Crystal & Symmetry & System & Theory & Calculated bandgap energy [eV] & experiment \\
\hline
Ta$_{2}$Cr$_{3}$C$_{2}$N$_{3}$ & P3m1 & - & vdW-DF3-opt2 & 0.00 & - \\
SrCaPb & Pnma & shear strain of +2.4% between the [010] and [001] directions & DFT-HSE06 & 0.66 & - \\
PbSn$_{2}$Cd$_{2}$Te$_{5}$ & I4mm & - & DFT-PBEsol & 0.00 & - \\
Sr$_{3}$Rh$_{7}$Cu$_{2}$ & R-3m & P = 2.5 GPa & optB88-vdW & 0.00 & - \\
Pb2SeS & P4/mmm & +1.5% biaxial strain in the (001) plane, other dimensions held & DFT-r2SCAN & 0.68 & unstrained PbS0.5Se0.5 (alloy, Fm-3m): band gap = 0.33 eV (300 K) \\
LaPdPb$_{2}$ & Cmcm & - & HSE12+SOC & 0.00 & - \\
HfMnRhGe & F-43m & - & BLYP & 0.00 & - \\
β-magnesium pyrovanadate & - & +1% uniaxial deformation along [010] & DFT-r2SCAN & 3.13 & - \\
H$_{2}$Ca$_{2}$O$_{3}$ & P-3m1 & +0.8% uniaxial deformation along [11-20] & ωB97X & 10.35 & - \\
GaAlO$_{3}$ & Pnma & lattice fixed to that of ScAlO$_{3}$ & DFT-HSE06 & 3.89 & GaAlO3 (alloy, R-3c): band gap = 6.45 eV (film, XPS energy-loss onset) \\
AgIn$_{3}$As$_{2}$S$_{2}$ & P-4m2 & - & TPSSh & 0.56 & - \\
CaPtPdGe2 & I-4m2 & - & SCAN+rVV10 & 0.00 & - \\
Rh$_{6}$PdCu & C2/m & -0.75% (001) biaxial strain & DFT-HSE06 & 0.00 & - \\
tin monoxide & Pnma & - & DFT (LDA) & 1.43 & SnO (P4/nmm): band gap = 0.7 eV (indirect, approximate) \\
In3GaSe4 & P3m1 & -1.6% uniaxial strain along [11-20] & PBE0@PBE & 1.81 & - \\
Mn$_{4}$Co$_{5}$ & I4/mmm & - & optPBE-vdW & 0.00 & - \\